DFT results

With RPBE, we obtain for Cd3Cs2Te4 (space group Ibam, no. 72) a volume per atom of 44.2 Å^3/atom. As measured, Cd3Cs2Te4 (Ibam) has a volume of 37.08 Å³/atom (diffraction). With HSEsol, we obtain for B1 SrS an optical dielectric constant of 4.31. When it is measured, the electronic permittivity is 4.4 (rock-salt). Calculations on B2 MgLa with B3LYP yield a unit-cell parameter a of 4.012 Å. As measured, it has a = 3.96 Å (CsCl type, 298 K). Calculations on lillianite Bi2Pb3S6 with r²SCAN yield a unit-cell parameter a of 4.111 Å, a lattice constant b of 13.511 Å and a lattice parameter c of 20.828 Å. In experiments on it, a = 4.09, b = 13.58, c = 20.51 Å (diffraction, on the paper's own axes).